Experiment gives unstrained Bi2Cs3Br9 (trigonal layered perovskite derivative, P-3m1) an optical gap of 2.6 eV (powder, UV-vis diffuse reflectance). At the mTASK level, Bi2Cs3Br9 perovskite (+1.5% (0001) biaxial strain) shows a computed smallest direct gap of 3.849 eV.

According to B3PW91, half-Heusler HfCoBi (F-43m) has a computed smallest direct gap of 2.337 eV.

According to evGW0@PBEsol, Al4BAs3Sb2 (No. 8) has a computed smallest direct gap of 1.406 eV.

At the DD-r2SCANH+SOC level, Fr2KAsH2F4 (I4/mmm) shows a computed smallest direct gap of 4.608 eV.

According to GW (G₀W₀@r2SCAN), ordered AlP0.25As0.75 (No. 25) (uniaxial strain ∥ [001]: -4.5%) has a computed smallest direct gap of 1.863 eV.

When ZnSe0.5Te0.5 (alloy, F-43m) at ambient pressure is measured, the band gap is 2.12 eV. At the RS-DDH level, ordered ZnSe0.5Te0.5 (No. 156) (1 GPa) shows a computed smallest direct gap of 1.507 eV.

According to WC, InNa2KCl6 (No. 148) has a computed smallest direct gap of 3.767 eV.

According to LDA, ordered In0.5Ga0.5S0.25Se0.75 (No. 6) ((001) plane strained biaxially by -3%, remaining dimensions unchanged) has a computed smallest direct gap of 0.940 eV.

According to PBE0, YCsSeTe (No. 160) (at the lattice parameters of CsAcSeTe) has a computed smallest direct gap of 3.548 eV.

According to LDA, ordered KAl0.5In0.5Te2 (No. 121) has a computed smallest direct gap of 1.327 eV.

At the HSE06 level, Zn3CdMg2Te6 (No. 156) (+1.6% (0001) biaxial strain) shows a computed smallest direct gap of 2.014 eV.

According to r2SCAN, Cd2SnTe3 (No. 31) has a computed smallest direct gap of 1.673 eV.

At the r2SCAN0 level, Ge2STe (R3m) (at 4 GPa) shows a computed smallest direct gap of 1.026 eV.

At the HSE06 level, ordered MgS0.5Te0.5 (No. 122) shows a computed smallest direct gap of 3.350 eV.

At the MS1 level, KRb2F3 (I4/mmm) shows a computed smallest direct gap of 3.752 eV.

At the DD-r2SCANH+SOC level, Fr5HCl4 (No. 87) shows a computed smallest direct gap of 5.798 eV.

At the HSE06 level, ordered Sn0.4Ge0.6S0.4Te0.6 (No. 8) (uniaxial strain ∥ [100]: +1%) shows a computed smallest direct gap of 0.843 eV, a strain energy per atom of 0.201 meV/atom and a stress along the uniaxial loading direction (positive for tension) of 0.234 GPa.

When TiO2 (anatase, I41/amd) is measured, the smallest direct gap is 3.98 eV (experiment quoted from earlier work). According to optPBE-vdW, ramsdellite TiO2 (Pnma) has a computed smallest direct gap of 2.648 eV.

At the HSE06 level, KAuO2 (Cmcm) shows a computed smallest direct gap of 3.665 eV.

At the HSE06 level, GeSi2 (P-3m1) (at 1.5 GPa) shows a computed smallest direct gap of 2.014 eV.

At the Hartree-Fock level, RbSbTe2 (No. 160) shows a computed smallest direct gap of 6.165 eV.

At the HSE06 level, Hg3SnMg2Se3Te3 (No. 8) shows a computed smallest direct gap of 1.282 eV.

At the r2SCAN0 level, Sc2HgSe2Te2 (No. 5) (+3% (001) biaxial strain) shows a computed smallest direct gap of 2.919 eV.

According to WC, HgCu2Br2I2 (No. 1) has a computed smallest direct gap of 0.520 eV.